Computed values

Compound	Symmetry	System	lab value	Functional	Calculated smallest direct gap [eV]
GeC	P63mc	on the lattice of SiC	-	GW (G0W0 from PBEsol)	4.878
Cd₂S₂SeZn	No. 119	-	-	PBEsol	0.942
Mg2ZrSnO6	P4/mmm	-	-	SCAN	1.643
Ge₃O₈Si	No. 5	-	-	PBE0	6.466
InGaS₂ (indium gallium sulfide)	-	two-dimensional structure	-	PBEsol	2.156
Mg₃Cd₂Zn₃S₈ (magnesium cadmium zinc sulfide)	No. 35	-	-	r2SCAN	2.748
cubic O₂Zr	No. 225	-	O2Zr (monoclinic, P21/c): smallest direct gap = 5.3 eV (electron energy loss spectroscopy)	PBEsol	3.765
Br₅Cl₃Zr₂	No. 1	+2.4% biaxial strain in the (010) plane, other dimensions held	-	PBE+D3(BJ)	2.894
In₂GaP₃ (indium gallium phosphide)	No. 44	+2.25% shear strain between [010] and [001]	-	PBE0@PBE	2.218
GeN₄SiZn₂	No. 4	-	-	HSE06@PBE	3.944
O₄SiZr	No. 216	on the lattice of GeSiO4	-	PW91	5.287
Se3Cl2	P21/c	+2.4% uniaxial strain along [100]	-	HSE06@PBE	2.398